Within DFT-r2SCAN, a (010) slab of orthorhombic nickel germanide (slab thickness = 5.2 Å) (remark: doubtful: it includes the strain energy of another functional's geometry) is found to have a surface energy γ of 1.57 J/m².
A copper substitutional on nickel (Cu(Ni)) in CoNiSi₄ [No. 123] (substitution level 1/4) was studied in DFT-PBEsol, where its mean density of states in a window of roughly ±0.4 eV centred on EF equals 0.183 states/eV per atom.
Within DFT-PBEsol, a (112̄0) slab of AuInSe₂ [No. 160] (slab thickness = 4.3 Å) is found to have a ⟨dNN⟩ of 2.509 Å, a height difference between the highest and lowest nuclei in the film of 3.114 Å and a shortest nearest-neighbor distance of 2.460 Å.
Within optB88-vdW, a magnesium substitutional on antimony (Mg(Sb)) (site 1 of 3) in BiSb₃Se₆ [No. 8] (substitution level 1/9) (remark: doubtful: it includes the strain energy of another functional's geometry) is found to have a substitution energy of -1.71 eV.
Within MACE-MPA-0 (machine-learned potential), CsRb₅O₂Br₂ [No. 139] (remark: doubtful: the cell and its end members may not have kept one structure) is found to have a mixing energy relative to Rb₃OBr and Cs₃OBr in the Pm3̄m structure of 3.194 meV per atom.
Within PBE+D3(BJ), neutral antisite sulfur on the selenium sublattice (S(Se)) (site 3 of 5) in Hf₃SSe₅ [No. 156] (relative to the pure elements, supercell of 36 atoms) is found to have an energy of formation of -0.56 eV.
Within DFT-r2SCAN, TaNb₂CN₂ [No. 71] is found to have a mean density of states in a window of roughly ±0.4 eV centred on EF of 0.407 states/eV per atom.
Within PET-OMat-S (machine-learned potential), cubic palladium diselenide is found to have a volume of 20.7 Å3/atom. When PdSe2 (Pbca) is measured, the volume is 21.20 Å³/atom (diffraction).
Within DFT-PBEsol, a neutral nickel monovacancy (V(Ni)) in ZrNi₄Zn [No. 216] (simulation box of 24 atoms) is found to have an average outward relaxation of the first-neighbor shell around the defect of -0.059 Å and a max. displacement of host atoms of 0.075 Å.
InBSb₂ [No. 115] was studied in DFT-r2SCAN, where its mean density of states in a window of roughly ±0.4 eV centred on EF equals 0.104 states/eV per atom.
Within DFT (LDA), a (100) slab of In₃GaTe₄ [No. 121] (slab thickness = 12.3 Å) is found to have a ⟨dNN⟩ of 2.829 Å, a height difference between the highest and lowest nuclei in the film of 11.09 Å and a shortest nearest-neighbor distance of 2.602 Å.
Within r²SCAN+SOC, a (101̄0) slab of γ-platinum dibismuthide (slab thickness = 17.3 Å) is found to have a mean density of states in a window of roughly ±0.2 eV centred on EF of 0.493 states/eV per atom.